Simulation summary

| Compound | Symmetry | Case | Theory | Volume [Å³ per atom] | lab value |
|---|---|---|---|---|---|
| Ni$_{3}$Sb | P6$_{3}$/mmc, No. 194 | (0001) in-plane biaxial strain of +1.5% | DFT-PBEsol | 13 | unstrained Ni3Sb (Pmmn): volume = 13.02 Å³/atom (diffraction) |
| HfZrTiO$_{6}$ | Imm2, No. 44 | - | DFT (r2SCAN) | 10 | - |
| ε-TiH2 | I4/mmm | -0.5% biaxial strain in the (110) plane | DFT-PBEsol | 7 | unstrained TiH2 (I4/mmm): volume = 7.25 Å³/atom (diffraction) |
| Y$_{5}$AlN$_{6}$ | P31m, No. 157 | - | DFT-PBEsol | 16 | - |